crystal	symmetry	functional	volume [Å³ per atom]	measured
RbW	Pm-3m	PBE	26.6	-
wurtzite zinc(II) selenide	P63mc	RPBE	24.6	volume = 22.39 Å³/atom (diffraction)